DFT results

1. SnSc2Se4 (No. 166): r2SCAN+rVV10 formation enthalpy -1.45 eV per atom
2. Al5As4Sb (No. 44), (001) in-plane biaxial strain of +2.4%: GFN1-xTB (tight binding) V/N 22.7 Å^3/atom
3. CaGa (No. 62): AM05 mean density of states in a window of roughly ±0.2 eV centred on EF 0.643 states/eV per atom
4. Tl2CdPbS4 (No. 121): MACE-MPA-0 (machine-learned potential) formation enthalpy -0.29 eV per atom
5. Cu6InO8 (No. 225): vdW-DF3-opt1 mean density of states in a window of roughly ±0.4 eV centred on EF 0.448 states/eV per atom
6. C4H10N2S4 (No. 14), applied [010]–[001] shear of +1.5%: rVV10 CBM effective mass 1.41 mₑ
7. WO3 (No. 14): PET-OMAD-S (machine-learned potential) V/N 13.7 Å^3/atom [experiment: WO3 (P4/nmm): volume 13.83 Å³/atom (diffraction)]
8. KInO2 (R-3m): PBEsol calculated VBM–CBM gap 0.72 eV
9. SmSc2O4Cl (No. 123): SevenNet-l3i5 (machine-learned potential) (remark: without LO-TO splitting) highest-frequency Γ mode without LO–TO splitting 575 cm⁻¹
10. MgCu2I4 (No. 121): MACE-MPA-0+D3(BJ) (machine-learned potential) compression modulus 22 GPa
11. TaMoW4 (No. 12): PBEsol mean density of states in a window of roughly ±0.2 eV centred on EF 0.414 states/eV per atom
12. Ba2LiAg3Sn4 (No. 115): r²SCAN V/N 26.8 Å^3/atom
13. VSn (No. 191): r²SCAN V/N 19.7 Å^3/atom
14. LaYAl2O6 (No. 44): PBEsol calculated VBM–CBM gap 4.10 eV
15. Na3BrI2 (No. 8), 50% unlike-species pairs, Cm ordering: PBEsol E − E(Imm2 ordering) 1.672 meV atom⁻¹
16. Co2CrGaO6 (No. 146), (0001) in-plane biaxial strain of +0.8%: HSE06 maximum spin magnetic moment on a single atom 2.826 μ_B, optical transition energy (median) 4.715 eV
17. TiNb2WCo2 (No. 107), (001) in-plane biaxial strain of +1.5%: PBEsol calculated VBM–CBM gap 0.00 eV
18. ZnSe2 (No. 225): OFR2 mean density of states in a window of roughly ±0.2 eV centred on EF 0.576 states/eV per atom, average vF 8.924 10⁵ m/s
19. VOF2 (Imm2), spins up-down-up-down: LDA maximum spin magnetic moment on a single atom 0.994 μ_B, total energy difference ΔE relative to the FM-initialised state -0.994 meV per V atom
20. La4PdO8 (Cmmm): r²SCAN V/N 14.3 Å^3/atom
21. Cs3K3Sb2 (No. 166), in the Cs3K3As2 lattice: vdW-DF-cx calculated VBM–CBM gap 0.00 eV
22. Ca2B2SiO7 (P-421m), +2% uniaxial strain along [100], other dimensions held: GLLB-SC (remark: doubtful) harmonic mean of the directional hole effective masses 6.949 mₑ
23. Os4Ni5 (I4/mmm): PBEsol C33 483.8 GPa, C44 183.3 GPa, ν_VRH 0.297, aggregate compressional wave velocity VP 5.509 km s⁻¹, aggregate shear-wave velocity VS 2.962 km s⁻¹, Debye temperature from elastic constants 429.2 K
24. Ag2InF5 (Cmcm): r²SCAN cell parameter a 4.232 Å, lattice constant b 12.58 Å, unit-cell parameter c 10.38 Å, density 5.113 g cm⁻³, average nearest-neighbor distance ⟨dNN⟩ 2.132 Å, minimum first-shell distance around F 2.042 Å